Computed values

When CaBa2B2Se6 (space group C2/m, #12) is calculated with N12, the calculated smallest valence-to-conduction band gap at the same k-point is 1.737 eV.
We ran r2SCAN0 on AgGaS2 (space group P-4m2) (on the lattice of AgGaSe2) and found that its calculated smallest valence-to-conduction band gap at the same k-point is 2.386 eV. Measurements on unstrained AgGaS2 (I-42d) find a band gap of 2.56 eV.
We ran hybrid DFT (HSE06) on dolomite CaMgC2O6 (space group R-3) (-0.8% uniaxial strain along [11-20]) and found that its calculated smallest valence-to-conduction band gap at the same k-point is 7.672 eV.
We ran GW (G0W0 from r2SCAN) on CdSiO3 (space group R-3, #148) and found that its calculated smallest valence-to-conduction band gap at the same k-point is 4.599 eV. When CdSiO3 (P21/c) is measured, the band gap is 5.1 eV (powder, 10 K, synchrotron UV-VUV luminescence excitation edge).
We ran hybrid DFT (HSE06) on GaHg2CuTe4 (space group I-4, #82) and found that its calculated smallest valence-to-conduction band gap at the same k-point is 0.564 eV.
We ran DFT-PBEsol on BiS2 (space group C2/m, #12) (pressurized to 1 GPa) and found that its calculated smallest valence-to-conduction band gap at the same k-point is 1.167 eV.
We ran B3PW91 on AgCuSc2O4 (space group P-6m2, #187) and found that its calculated smallest valence-to-conduction band gap at the same k-point is 3.967 eV.
We ran hybrid DFT (HSE06) on AlGa2BN4 (space group Pm, #6) and found that its calculated smallest valence-to-conduction band gap at the same k-point is 4.184 eV.
When Ga2Se2Te (space group I41md, #109) is calculated with DD-PBE0, the calculated smallest valence-to-conduction band gap at the same k-point is 2.616 eV.
We ran rVV10 on CIN (space group R3m, #160) and found that its calculated smallest valence-to-conduction band gap at the same k-point is 4.127 eV.
We ran DFT (LDA) on C6H5NO3 (space group P21/m, #11) (pressurized to 2 GPa) and found that its calculated smallest valence-to-conduction band gap at the same k-point is 2.711 eV.
We ran DFT (r2SCAN) on MnTiO4 (space group P21/c, #14) and found that its calculated smallest valence-to-conduction band gap at the same k-point is 1.099 eV.
When Be2SrNa2F8 (space group R-3m, #166) is calculated with r2SCAN+rVV10, the calculated smallest valence-to-conduction band gap at the same k-point is 7.941 eV.
We ran hybrid DFT (HSE06) on Al3Ga4N3As4 (space group Imm2, #44) and found that its calculated smallest valence-to-conduction band gap at the same k-point is 0.701 eV.
When AlIrTiCa (space group F-43m, #216) is calculated with B1WC, the calculated smallest valence-to-conduction band gap at the same k-point is 1.848 eV, the VRH shear modulus G is 56.44 GPa, the polycrystalline Young's modulus (Hill) is 149.2 GPa, the elastic stiffness constant C11 is 213.5 GPa, the elastic stiffness constant C12 is 101.9 GPa and the elastic stiffness constant C44 is 56.86 GPa.
When GaAl6P4As3 (space group R3m, #160) (biaxially strained by -0.8% in the (0001) plane) is calculated with hybrid DFT (HSE06), the calculated smallest valence-to-conduction band gap at the same k-point is 2.769 eV, the strain-induced change in total energy is 1.711 meV/atom and the half-trace of the in-plane stress tensor (compression negative) is -1.565 GPa.
We ran DFT-PBEsol on SnZnS3 (space group R-3, #148) and found that its calculated smallest valence-to-conduction band gap at the same k-point is 1.312 eV.
When Al2BAs3 (space group Imm2) (+1.5% shear strain between [001] and [100]) is calculated with hybrid DFT (HSE06), the calculated smallest valence-to-conduction band gap at the same k-point is 1.749 eV.
We ran HSE06+D3 on F (space group Cmce, #64) (pressurized to 8 GPa) and found that its calculated smallest valence-to-conduction band gap at the same k-point is 6.144 eV.
When Pb2Sn2MgS5 (space group R3m) is calculated with hybrid DFT (HSE06), the calculated smallest valence-to-conduction band gap at the same k-point is 0.587 eV.
We ran evGW@r2SCAN on VNbO5 (space group P4/nmm, #129) (+2% strain along [001], no Poisson relaxation) and found that its calculated smallest valence-to-conduction band gap at the same k-point is 4.095 eV.
When matlockite-type BaFBr is calculated with hybrid DFT (HSE06), the calculated smallest valence-to-conduction band gap at the same k-point is 6.048 eV. As measured, it has an optical gap of 7.6 eV (excitation spectrum threshold).
When FeSbTe (space group P21/c, #14) (+2.25% strain along [100], no Poisson relaxation) is calculated with AM05, the calculated smallest valence-to-conduction band gap at the same k-point is 0.418 eV.
We ran hybrid DFT (HSE06) on ordered Sn0.25Ge0.75Se0.75Te0.25 (space group Amm2, #38) and found that its calculated smallest valence-to-conduction band gap at the same k-point is 0.590 eV and its median photon energy of the optical transitions is 2.222 eV.